DFT results

With DD-r²SCANH with spin-orbit coupling, we obtain for LiGaTiS4 (I-4, tetragonal) a calculated VBM–CBM gap of 2.92 eV.
Calculations on LiSbS2 (C2/m) with DD-r²SCANH with spin-orbit coupling yield a calculated VBM–CBM gap of 2.43 eV.
Calculations on NaTaO3 (R3m, rhombohedral) with DFT-HSE06 yield a calculated VBM–CBM gap of 3.92 eV. Experimentally, NaTaO3 (orthorhombic, Pnma) has a band gap of 4.1 eV (direct).
Calculations on KNbN2 (I-42d) with DFT-HSE06 yield a calculated VBM–CBM gap of 3.17 eV.
Calculations on Cs3SbS3 (P2_13, cubic) with DFT-HSE06 yield a calculated VBM–CBM gap of 3.53 eV.
Calculations on Zr2N2ICl (Pmmn) with HSE06 with spin-orbit coupling yield a calculated VBM–CBM gap of 2.12 eV.
With HSE06 with spin-orbit coupling, we obtain for α-ZrNCl (Pmmn, orthorhombic) a calculated VBM–CBM gap of 2.92 eV. When ZrNCl (R-3m) is measured, the band gap is 3.0 eV.
With DFT-HSE06, we obtain for Li2PbGeS4 (P4122) a calculated VBM–CBM gap of 0.61 eV. Experimentally, Li2PbGeS4 (tetragonal, I-42m) has a band gap of 2.41 eV.
With DFT-HSE06, we obtain for Li3BN2 (I4/mmm) a calculated VBM–CBM gap of 2.52 eV.
Calculations on LiTi4Si4 (Pm) with DFT-r2SCAN yield a calculated VBM–CBM gap of 0.00 eV.
With DFT-r2SCAN, we obtain for CaAl2O4 (P2_1, monoclinic) a calculated VBM–CBM gap of 4.99 eV.
With DFT-PBEsol, we obtain for PbNbS2 (P-6m2, hexagonal) a calculated VBM–CBM gap of 0.00 eV.